{"formula": "SmAlO3 (samarium aluminate)", "sg": "Pnma, #62", "xc": "DD-r2SCANH", "remark": "4f levels left out", "E_g^dir − E_g (DD-r2SCANH) [eV]": 0.02}
{"formula": "Bi3TeTm4", "sg": "Cmmm, #65", "xc": "r2SCAN+rVV10", "mass density [g/cc]": 10.18, "formation energy ΔE_cp relative to the most competing phases [meV per atom]": 1, "DOS at the Fermi level [per eV per atom]": 0.24}
{"formula": "Ti3WC4", "sg": "R-3m", "xc": "r2SCAN", "total magnetic moment per atom [μB/atom]": 0.0}
{"formula": "Fe3B (triiron boride)", "sg": "Cmcm, #63", "xc": "r2SCAN", "calculated bandgap energy [eV]": 0.0}
{"formula": "AlGa4Ir", "sg": "I4/mcm, #140", "xc": "r2SCAN", "mass density [g/cc]": 8.30, "formation energy ΔE_cp relative to the most competing phases [meV per atom]": 21, "cohesion energy [eV per atom]": 4.02, "DOS at the Fermi level [per eV per atom]": 0.39}
{"formula": "Cu10In7", "sg": "C2/m, #12", "xc": "r2SCAN", "formation energy from the elements [eV per atom]": -0.1}
{"formula": "zircon-type yttrium chromate(V)", "xc": "r2SCAN+U", "mean atomic volume [Å3/atom]": 13, "observed": "volume = 13.17 Å³/atom (diffraction)"}
{"formula": "Sr3Mg7Ga4", "sg": "Immm", "case": "(010) surface", "xc": "r2SCAN", "surface energy σ [J/m^2]": 0.8}
{"formula": "InS (indium monosulfide)", "sg": "P6_3/mmc, #194", "xc": "HSE06", "calculated E_g (direct) [eV]": 1.63, "observed": "InS (Pnnm): smallest direct gap = 2.44 eV (single crystal, 300 K, optical measurements)"}
{"formula": "GaTi2W", "sg": "Fm-3m, #225", "xc": "r2SCAN", "total magnetic moment per atom [μB/atom]": 0.0}
{"formula": "Au7Pt", "sg": "Fm-3m, #225", "xc": "a learned potential, quasi-harmonic to first order, on a structure that the potential relaxed and DFT didn't", "α_L (directional avg., 300 K, ML potential) [ppm/°C]": 12.0, "average coefficient of linear thermal expansion between 300 and 1000 K from a machine-learned interatomic potential [ppm/°C]": 12.2, "Grüneisen γ (300 K, ML potential)": 2.78, "thermal pressure coefficient αK_T at 300 K (MLIP) [MPa/K]": 6.81, "MLIP-predicted coefficient of thermal expansion α_a at 300 K [ppm/°C]": 12.0, "linear thermal expansion coefficient along the b axis at 300 K from a machine-learned potential [ppm/°C]": 12.0}
{"formula": "As2HLiO8Ti", "sg": "Pc, #7", "case": "temperature: 300", "xc": "r2SCAN+U", "maximum directional κ_L at 300 K from the r2SCAN+U phonon Boltzmann transport equation [W/(m K)]": 2.06, "κ_l,avg (300 K, isotopically pure, BTE, r²SCAN+U) [W/(m K)]": 1.74, "Γ_4ph/Γ_total of heat-carrying phonons at 300 K (r2SCAN+U, BTE) [%]": 30.0, "MFP above which phonons contribute half of κ_L at 300 K from the Boltzmann transport equation with r²SCAN+U [nm]": 6.4, "κ_L along a at 300 K (BTE, r2SCAN+U) [W/(m K)]": 2.01, "lattice thermal conductivity along the b axis at 300 K (BTE, r2SCAN+U) [W/(m K)]": 1.62}
{"formula": "ordered Hf0.5Zr0.5 (11-20) surface", "sg": "P-6m2, #187", "xc": "r2SCAN", "work function Φ [eV]": 3.1}
{"formula": "BaMg6Zn2", "sg": "P4/mmm, #123", "xc": "r2SCAN", "E_p,mid/E_p,max of the three principal plasma energies": 1, "solar absorption efficiency of a flat surface [%]": 21, "Q_LSP (−ε′/ε″) at 1064 nm": 0.72, "reflectivity at 1064 nm [%]": 78, "reflectance contrast between polarisations at 1064 nm [points]": 2}
{"formula": "melilite-type CoK2O7V2", "xc": "Boltzmann equation in r2SCAN+U", "proportion of κ_lat due to intermode phonon tunnelling at 300 K (Boltzmann transport, r²SCAN+U) [%]": 39.56, "r2SCAN+U BTE mode-averaged phonon linewidth normalized by frequency at 300 K [%]": 6.44}
{"formula": "ordered MgSe0.2S0.8", "sg": "I4/m, #87", "case": "temperature: 600, bands: hse06, carriers: electrons, doping: 19", "xc": "r2SCAN's bands fitted to HSE06's (with spin-orbit coupling)", "band gap used in the calculation (HSE06 with spin-orbit coupling) [eV]": 3.50}